Formula	Space group	System	observed	Method	Remark	Result
TaNbVN3	Pm	+1.2% biaxial strain in the (100) plane	-	MACE-MPA-0 (machine-learned potential)	-	energy relative to the unstrained cell 5.524 meV/atom; mean in-plane stress, positive in tension 7.099 GPa
Cd1 Mg1 O4 Zn2	P3m1	-	-	MACE-MPA-0 (machine-learned potential)	-	elastic constant C44 25.13 GPa
Mo1 N4 Zr3	Cmmm	-	-	PET-OMAD-S (machine-learned potential)	-	volume 11.3 Å³ per atom
O6 Pb2 Sn1 Ti1	P4/mmm	-	-	MACE-MPA-0 (machine-learned potential)	-	elastic constant C44 80.17 GPa
S4 Se3 Zn7	R3m	-	-	GGA-PBEsol	-	hole mass (harmonic mean over directions) 0.365 m_e
Nb1 S8 V1 W1	Cm	at 3 GPa	-	rev-vdW-DF2	-	density of states within about 0.4 eV of the Fermi level 0.291 states/eV per atom
C2 K2 Pt1	P-3m1	-	a = 5.123 Å (298 K, neutron powder diffraction)	r²SCAN	-	density 4.161 g/cm³; mean distance to the nearest neighbour 2.103 Å; lattice constant a 5.134 Å; lattice constant c 5.198 Å; mean distance from the K site to its 15 nearest neighbours 3.533 Å
alpha-GaPO4	-	-	volume = 12.60 Å³/atom (173 K, diffraction)	GGA-PBE	-	volume 13.6 Å³ per atom
F1 H1 Ti2	P-4m2	-	-	MACE-MPA-0 (machine-learned potential)	doubtful: it relaxed to a cell whose proportions differ from the given one's by over 8%	bulk modulus 131 GPa
BaHgO2	R-3m	-	-	GGA-PBE	-	calculated smallest direct gap 2.848 eV
Mo2 Re1 S8 Ta1	Pmm2	-	-	PET-OMAD-S+D3(BJ) (machine-learned potential)	-	bulk modulus 77 GPa
LiNbO3-type MgTiO3	R3c	-	MgTiO3 (R-3): volume = 10.25 Å³/atom (diffraction)	rigid-ion Morse (force field)	-	volume 10.3 Å³ per atom
rock-salt BaSe	Fm-3m	-	volume = 35.94 Å³/atom (diffraction)	rev-vdW-DF2	-	volume 36.4 Å³ per atom
Mn1 Sc2 Se4	Fd-3m	-	ordered moment = 3.57 μB (for Mn, 1.25 K, neutron powder diffraction)	GGA-PBEsol	-	largest spin moment on one atom 4.050 μB
Ag1 As4 Cu3 S4	Pm	-2% biaxial strain in the (001) plane	-	GGA-PBEsol	-	volume 19.4 Å³ per atom
Br4 Ti1	C2/c	-2.4% biaxial strain in the (001) plane	-	GGA-PBE	-	electron effective mass 3.75 electron masses
Ga1 O8 P2 Sc1	P-4	+1% biaxial strain in the (001) plane	-	GGA-PBE	doubtful: it includes the strain energy of another functional's geometry	energy relative to the unstrained cell -0.692 meV/atom
L10 PtNi	-	-	-	MEAM (force field)	without LO-TO splitting	highest zone-center phonon 240 cm⁻¹
Mo4SSe7	P3m1	-	-	PBE+D3(BJ)	-	volume 19.4 Å³ per atom
Al2 O6 Sr1 Zr1	P4/mmm	-	-	PET-OMat-S+D3(BJ) (machine-learned potential)	-	volume 10.1 Å³ per atom
Cr1 Mg2 Mo1 O8	I-4m2	-	-	r²SCAN	doubtful	density 3.792 g/cm³; mean distance to the nearest neighbour 1.769 Å; lattice constant a 6.683 Å; lattice constant c 6.365 Å; mean distance from the Mg site to its 8 nearest neighbours 2.298 Å
ordered Cd0.5Hg0.5S	Pmn21	-	-	HSE	-	calculated smallest direct gap 0.811 eV
SiC	P3m1	-	-	DFT-LDA	-	density of states within about 0.2 eV of the Fermi level 0.179 states/eV per atom
ordered Ge0.5Si2.5N4	Pm	-3% biaxial strain in the (001) plane	-	GGA-PBE	-	longest distance from Si to its first shell of neighbours 1.762 Å; strain normal to the (001) plane 2.135 %